Calculated properties

With HSEsol, we obtain for cubic boron arsenide a bulk modulus B of 151 GPa. In the lab, BAs (F-43m) shows a bulk modulus of 148 GPa (zinc blende).
With rVV10, we obtain for sodium hexatitanate (Na₂Ti₆O₁₃) (space group C2/m, no. 12) a heat of formation of -3.08 eV per atom. In the lab, Na2Ti6O13 (C2/m) shows a formation enthalpy of -3.12 eV/atom (powder, 298.15 K, hydrofluoric acid solution calorimetry).
With revPBE, we obtain for Y₃Sc₂Al₃O₁₂ garnet a heat of formation of -3.22 eV per atom.
Calculations on cubic Laves phase HoRh₂ with vdW-DF3-opt2 yield a unit-cell edge length a of 7.454 Å. Measurements on it find a = 7.426 Å (C15 Cu2Mg type).
With r2SCAN, we obtain for LaCuOTe (space group P4/nmm) a calculated direct band gap of 1.47 eV. Experiment gives LaCuOTe (P4/nmm) a band gap of 2.4 eV (powder, optical measurement).
Calculations on fluorite cadmium fluoride with LAK yield a heat of formation of -2.72 eV per atom. Measurements on CdF2 (Fm-3m) find a formation enthalpy of -700.4 kJ/mol, or -2.42 eV/atom (C1 (fluorite), 298.15 K).
Calculations on huanzalaite (magnesium tungstate) with PBE0 (remark: the highest polar mode's) yield an ω_TO(Γ) of 897 cm⁻¹.
With HSE06, we obtain for spinel FeCr2S4 (space group Fd-3m) a net spin moment of 0.29 μB/atom. As measured, it has a saturation moment per atom of 0.214 μB (spinel).
Calculations on CaC2-type lutetium dicarbide with HSE06 yield a cell volume per atom of 12.8 Å³/atom.
With HSE06, we obtain for A15 Cr₃Ga (space group Pm3̄n, no. 223) a site-resolved spin magnetic moment of Cr of 3.47 μB.
With vdW-DF3-opt2, we obtain for CuSe₃Br (space group Pmna, no. 53) a cell volume per atom of 24.6 Å³/atom. Measurements on it find a volume of 24.80 Å³/atom (diffraction).
Calculations on cobalt tantalate (CoTa₂O₆) (space group P4₂/mnm, no. 136) with PBE yield a high-frequency relative permittivity of 6.76.
Calculations on cerium dialuminide (CeAl₂) (space group Fd3̄m, no. 227) with vdW-DF-cx yield a bulk modulus B of 76 GPa. Experiment gives it a bulk modulus of 69 GPa.
Calculations on cyanospinel potassium tetracyanocadmate with revPBE+D3 yield a cell volume per atom of 25.2 Å³/atom. When it is measured, the volume is 24.06 Å³/atom (diffraction).
Calculations on delafossite LaCuO2 (space group R-3m) with BLYP yield a unit-cell edge length a of 3.911 Å and a c of 17.251 Å. When it is measured, a = 3.83, c = 17.1 Å (diffraction).
Calculations on alpha-gallium arsenate with PBE0 yield an isotropic shear modulus of 24.2 GPa, a tensile modulus (isotropic) of 58.8 GPa, a Poisson's ratio (polycrystalline average) of 0.217, an elastic modulus C11 of 54.6 GPa, an elastic modulus C12 of 18.2 GPa and an elastic modulus C13 of 21.5 GPa. Measurements on it find a C11 of 59.3 GPa (by Brillouin spectroscopy, on a single crystal) and a C12 of 21.1 GPa (single crystal, Brillouin spectroscopy).
Calculations on SrBi2Nb2O9 (space group Cmc21) (on the r2SCAN structure) with HSE06 with spin-orbit coupling yield a calculated direct band gap of 3.67 eV. When it is measured, the band gap is 3.43 eV (orthorhombic).
With HSE06, we obtain for orthorhombic erbium orthoferrite (remark: 4f levels left out) a calculated direct band gap of 3.66 eV. In the lab, ErFeO3 (Pnma) shows a band gap of 2.1 eV (nanostructure).
Calculations on C11b Hf₂Cu with r²SCAN+D3 yield a heat of formation of -0.15 eV per atom.
With revTPSS, we obtain for TiBe12 (space group I4/mmm) an elastic modulus C33 of 309 GPa, an elastic modulus C44 of 132 GPa and an elastic modulus C66 of 119 GPa.
With rev-vdW-DF2, we obtain for cadmium tin phosphide chalcopyrite a unit-cell edge length a of 5.942 Å and a c of 11.653 Å. When CdSnP2 (I-42d) is measured, a = 5.9, c = 11.518 Å (chalcopyrite, 298 K).
With r²SCAN+D4, we obtain for dicalcium cuprate (Ca₂CuO₃) (space group Immm, no. 71) an isotropic shear modulus of 72.6 GPa, a tensile modulus (isotropic) of 183 GPa, a Poisson's ratio (polycrystalline average) of 0.260, an elastic modulus C11 of 195 GPa, an elastic modulus C12 of 39.8 GPa and an elastic modulus C13 of 49.9 GPa.
Calculations on calcium tantalum oxynitride (CaTaO₂N) (space group Pmc2₁, no. 26) with PBE yield a cell volume per atom of 12.5 Å³/atom.
With r2SCAN, we obtain for B1 barium selenide a heat of formation of -2.36 eV per atom. Experiment gives it a formation enthalpy of -89 kcal/mol (298.15 K).